Computed values

Calculations on Mn₂Al₃Si₃O₁₁(OH)₃ (#11) with B3LYP (remark: in its own antiferromagnetic order) yield a magnetic moment of 0.0 μB/atom.
Calculations on Ag₂PdO₂ (#71) with optB88-vdW yield a volume of 14 Å³/atom. As measured, it has a volume of 13.56 Å³/atom (diffraction).
With BEEF-vdW, we obtain for inverse spinel NiFe₂O₄ (#74) a lattice constant a of 5.949 Å, a lattice constant b of 5.968 Å and a lattice constant c of 8.360 Å.
Calculations on hexagonal Sc₃In with MS2 yield a spin moment of Sc of 0.38 μB. When it is measured, the ordered moment is 0.051 μB (for Sc, magnetisation).